DFT results

According to GGA-PBEsol, Sn2GeSiO8 [Cmm2] has an ε(0) of 14.4.
According to GGA-PBEsol, AgYS2 [R-3m] has an ε(0) of 26.9.
According to DFT-LDA, SnSiO₄ [Cmmm] (lattice fixed to that of GeSiO₄) has an ε(0) of 10.0.
According to GGA-PBE, wurtzite AlAs [P63mc] has an ε(0) of 11.5. In the lab, AlAs (F-43m) shows a static permittivity of 10.06 (300 K).
According to GGA-PBEsol, Mg₃PAs [Pmm2] ((010) biaxial strain, ε∥ = +3%, ε⊥ = 0) (remark: doubtful) has an ε(0) of 14.9.
According to PBE+D3(BJ), zincblende BeSe (-1.2% axial strain in the [111] direction) has an ε(0) of 7.6.
According to GGA-PBE, Ga2PAs [P-4m2] (+2.25% shear strain between [110] and [001]) (remark: doubtful) has an ε(0) of 15.2.
At the GGA-PBEsol level, Mg₄SnSiO₈ [P3m1] (+0.5% axial strain in the [0001] direction) shows an ε(0) of 10.9.
According to GGA-PBE, the magnesium oxide MgO [Fm3̄m] (biaxially strained by +1% in the (001) plane) has an ε(0) of 11.8. Measurements on unstrained MgO (periclase, Fm-3m) find a static permittivity of 9.8.
According to GGA-PBEsol, the titanium oxide TiO₂ [Fd3̄m] has an ε(0) of 7.1. Measurements on TiO2 (rutile, P42/mnm) find a static permittivity of 100 (298 K).
According to GGA-PBE, GeSiC₂ [P4̄m2] has an ε(0) of 10.8.
According to GGA-PBEsol, rutile GeO2 [P42/mnm] (-2% uniaxial strain along [100]) has an ε(0) of 13.7. Experiment gives unstrained GeO2 (P42/mnm) a static permittivity of 14.5 (single crystal, in the basal plane, infrared reflectance).
At the GGA-PBEsol level, Ca2BiCl [P3m1] (on the lattice of Ca2SbCl) (remark: doubtful) shows an ε(0) of 11.4.
At the GGA-PBE level, antifluorite Rb₂S shows an ε(0) of 6.6.
According to GGA-PBEsol, the cadmium zinc sulfide CdZnS₂ [P3m1] (biaxially strained by +2% in the (0001) plane) has an ε(0) of 9.8.
According to GGA-PBE, wurtzite ZnO [P63mc] (at 20 GPa) (remark: doubtful) has an ε(0) of 8.6. Experiment gives ZnO (wurtzite, P63mc) at ambient pressure a static permittivity of 8.5 (298 K).
At the GGA-PBEsol level, LaLuO3 [P63/mmc] shows an ε(0) of 18.6. As measured, LaLuO3 (perovskite, Pnma) has a static permittivity of 22 (single crystal).
According to r2SCAN meta-GGA, CaI2 [Pnnm] has an ε(0) of 7.2.
At the GGA-PBEsol level, CsHClF [Ima2] (biaxially strained by -1.5% in the (010) plane) shows an ε(0) of 6.3.
According to PBE+D3(BJ), the tungsten molybdenum oxide WMoO₄ [Cm] has an ε(0) of 11.0.
At the GGA-PBEsol level, HInO₂ [Pmn2₁] shows an ε(0) of 13.0.
According to GGA-PBEsol, ScAl2N3 [P3m1] (+1% biaxial strain in the (0001) plane) has an ε(0) of 10.6.
At the GGA-PBEsol level, BaHfN2 [R3m] shows an ε(0) of 12.5.
According to GGA-PBEsol, the barium titanium tin oxide Ba₂TiSnO₆ [Fm3̄m] has an ε(0) of 30.2.